DFT results

InMoO₄F (C2/m, monoclinic), ε_[001] = +1.5%, uniaxial by r2SCAN meta-GGA -> cell parameter a 9.102 Å, unit-cell edge length b 7.109 Å, density 4.059 g/cc, mean NN distance 1.859 Å, distance from fluorine to the closest atom in its first coordination shell 2.105 Å, d_max from F to its first coordination shell 2.120 Å
Hf₂AlN (C2/m, monoclinic) by r2SCAN meta-GGA -> cell parameter a 5.492 Å, unit-cell edge length b 3.172 Å, c-axis length 7.435 Å, density 10.53 g/cc, mean NN distance 2.415 Å, average bond length from N to its 6 closest atoms 2.236 Å
IrPt₂Al₂ (P3̄m1, trigonal), at a pressure of 5 GPa by r2SCAN meta-GGA -> cell parameter a 4.076 Å, c-axis length 5.129 Å, density 14.32 g/cc, mean NN distance 2.497 Å, distance from aluminum to the closest atom in its first coordination shell 2.491 Å, d_max from Al to its first coordination shell 2.974 Å
BeTe (Cmc2₁, orthorhombic) by r2SCAN meta-GGA -> cell parameter a 3.991 Å, unit-cell edge length b 6.907 Å, c-axis length 6.590 Å, density 4.995 g/cc, mean NN distance 2.449 Å, average bond length from Be to its 4 closest atoms 2.452 Å [observed: BeTe (zincblende, F-43m): density 5.09 g/cm³ (calculated (X-ray) density)]
MgMnSi (P4/nmm) by r2SCAN meta-GGA -> cell parameter a 3.834 Å, c-axis length 6.412 Å, density 3.782 g/cc, mean NN distance 2.538 Å, average bond length from Si to its 4 closest atoms 2.419 Å
ordered Mg₀.₂Cd₀.₈Te (R3m, rhombohedral), ε_[11̄00] = +2.25%, uniaxial by HSE06 hybrid DFT -> cell parameter a 4.697 Å, c-axis length 56.32 Å, density 5.232 g/cc, mean NN distance 2.832 Å, distance from tellurium to the closest atom in its first coordination shell 2.801 Å, d_max from Te to its first coordination shell 2.857 Å
tau-MnAl, -1.6% biaxial strain parallel to (110) by r2SCAN meta-GGA -> cell parameter a 2.710 Å, c-axis length 3.594 Å, density 5.157 g/cc, mean NN distance 2.607 Å, distance from aluminum to the closest atom in its first coordination shell 2.607 Å, d_max from Al to its first coordination shell 2.710 Å [observed: unstrained MnAl (τ (L1_0), P4/mmm): density 5.2 g/cm³; unstrained MnAl (τ, tetragonally distorted CsCl type, P4/mmm): a = 2.77, c = 3.54 Å]
ordered MgTe₀.₇₅S₀.₂₅ (Cm, monoclinic) by HSE06 hybrid DFT -> cell parameter a 16.30 Å, unit-cell edge length b 4.440 Å, c-axis length 7.670 Å, density 3.472 g/cc, mean NN distance 2.629 Å, lattice parameter β (conventional cell) 118.1 degrees
rock-salt ZnO (Fm-3m), -1.5% uniaxial strain along [111] by r2SCAN meta-GGA -> cell parameter a 4.259 Å, density 6.999 g/cc, mean NN distance 2.129 Å, distance from oxygen to the closest atom in its first coordination shell 2.129 Å, d_max from O to its first coordination shell 2.129 Å, average transverse strain 0.442 % [observed: unstrained ZnO (NaCl type, Fm-3m): a = 4.28 Å; unstrained ZnO (rock salt, Fm-3m): density 6.91 g/cm³]
TaIr3Al2 (P4/mmm) by r2SCAN meta-GGA -> cell parameter a 2.915 Å, c-axis length 10.02 Å, density 15.83 g/cc, mean NN distance 2.614 Å, average bond length from Ta to its 12 closest atoms 2.845 Å
LaLuO₃ (Pnma, orthorhombic) by r2SCAN meta-GGA -> cell parameter a 6.009 Å, unit-cell edge length b 8.372 Å, c-axis length 5.818 Å, density 8.213 g/cc, mean NN distance 2.238 Å, distance from lutetium to the closest atom in its first coordination shell 2.198 Å
CrB-type ScSi by r2SCAN meta-GGA -> cell parameter a 3.995 Å, unit-cell edge length b 9.893 Å, c-axis length 3.660 Å, density 3.354 g/cc, mean NN distance 2.599 Å, distance from scandium to the closest atom in its first coordination shell 2.770 Å [observed: a = 3.988, b = 9.882, c = 3.659 Å (powder, experimental cell quoted from ICSD 42946, on the paper's own axes), density 3.363 g/cm³ (X-ray)]